Ba2B6O11 (Pnn2) by DFT (r2SCAN) -> net magnetization 0.00 Bohr magnetons per atom
CoSO4 (Pnma) by r2SCAN+U -> mass per unit volume 3.75 g/cm3; vs experiment: density 3.71 g/cm³ (H0_9 type)
BaSiS3 (P212121) by r2SCAN+rVV10 -> ΔEf -1.57 eV/atom
cesium antimonide (Cs3Sb) (P63/m) by r2SCAN+rVV10 -> ΔEf -0.51 eV/atom
Eu(PF6)F (R3) by r2SCAN+rVV10 (remark: the magnetic order is undecided) -> maximum atomic magnetic moment μ_max 6.80 μB, μ0M 0.75 T, E(lowest non-FM order) − E(FM) 0.0 meV per magnetic atom
vanadium rhenium boride (VRe2B) (Cmcm) by DFT (r2SCAN) -> net magnetization 0.00 Bohr magnetons per atom
zirconium platinum arsenide (ZrPtAs) (P-62m), no spin by r2SCAN+rVV10 -> volume per atom 17.3 Å³ per atom
TiCuGe2 (P4/nmm) by r2SCAN+rVV10 -> computed energy band gap 0.00 eV
NaHg (Cmcm) by DFT (PBE) -> ΔEf -0.26 eV/atom; vs experiment: formation enthalpy -43 kJ/mol (298 K)
intermetallic NaFe2Pd3 (P6/mmm) by DFT (r2SCAN) -> net magnetization 1.26 Bohr magnetons per atom
copper rhodium oxide (Cu4Rh5O10) (C2/m) by DFT (r2SCAN) -> mass per unit volume 6.62 g/cm3, energy above the convex hull of competing phases 37 meV atom⁻¹, cohesive energy (E_coh) 4.54 eV/atom, DOS at the Fermi level 0.27 per eV per atom
intermetallic Na3Al2Sn2Bi (Cmcm) by r2SCAN+rVV10 -> mass per unit volume 4.44 g/cm3, energy above the convex hull of competing phases 73 meV atom⁻¹, cohesive energy (E_coh) 2.73 eV/atom, DOS at the Fermi level 0.189 per eV per atom
GeH2S3 (Cc) by DFT (r2SCAN) -> net magnetization 0.00 Bohr magnetons per atom
scandium titanium rhodium boride (Sc2TiRh5B2) (P4/mbm) by DFT (r2SCAN) -> ΔEf -0.94 eV/atom
lanthanum copper cobalt oxide (La2CuCoO6) (R-3) by r2SCAN+U -> mass per unit volume 7.08 g/cm3, energy above the convex hull of competing phases 3 meV atom⁻¹
yttrium magnesium iron oxide (Y2MgFeO6) (P21/c) by r2SCAN+U -> volume per atom 11.1 Å³ per atom
copper titanium selenide (Cu13Ti5Se16) (Fmm2) by r2SCAN+rVV10 (remark: the magnetic order is undecided) -> maximum atomic magnetic moment μ_max 0.75 μB, μ0M 0.02 T, E(lowest non-FM order) − E(FM) 0.0 meV per magnetic atom
intermetallic CsMgInBi2 (I-4m2) by r2SCAN+rVV10 -> bulk modulus K 23 GPa
RbCr2F6 (Imma) by r2SCAN+U -> maximum atomic magnetic moment μ_max 3.10 μB, μ0M 0.00 T, E(lowest non-FM order) − E(FM) -1 meV per magnetic atom
CoRh8 (I4/mmm) by DFT (r2SCAN) -> net magnetization 0.00 Bohr magnetons per atom
Mn2FeSbO6 (R3) by r2SCAN+U -> volume per atom 11.3 Å³ per atom
thallium tantalum sulfide (Tl3TaS4) (I-43m) by optB86b-vdW -> net magnetization 0.00 Bohr magnetons per atom
fluorite-type PtSn2 by DFT (PBE) -> bulk modulus K 91 GPa
radium barium uranium oxide (Ra2BaUO6) (Fm-3m) by hybrid DFT (HSE06) -> computed energy band gap 4.02 eV
lithium barium iodide (LiBaI3) (P21/m) by DFT (r2SCAN) -> mass per unit volume 4.51 g/cm3, cohesive energy (E_coh) 3.26 eV/atom
KHF2 (Fmm2) by DFT (r2SCAN) -> mass per unit volume 2.40 g/cm3, cohesive energy (E_coh) 3.64 eV/atom; vs experiment: KHF2 (α, I4/mcm): density 2.37 g/cm³ (relative density)
CaRuRh (Cmcm) by DFT (r2SCAN) -> net magnetization 0.12 Bohr magnetons per atom
Lu2Si2O7 (C2/m) by hybrid DFT (HSE06) -> computed smallest direct band-gap energy Eg,dir 6.54 eV; vs experiment: optical gap 7.15 eV (10 K, exciton peak in synchrotron VUV luminescence excitation)
HfZnP2 (P3m1) by hybrid DFT (HSE06) -> net magnetization 0.00 Bohr magnetons per atom
lithium europium phosphide (LiEuP) (P63/mmc) by DFT (PBE) -> mass per unit volume 5.16 g/cm3, energy above the convex hull of competing phases -35 meV atom⁻¹, cohesive energy (E_coh) 3.38 eV/atom, DOS at the Fermi level 0.33 per eV per atom
cobalt tin oxide (CoSnO3) (R-3) by r2SCAN+U -> computed energy band gap 2.02 eV
copper scandium sulfide (Cu5ScS4) (Pm) by DFT (r2SCAN) -> net magnetization 0.00 Bohr magnetons per atom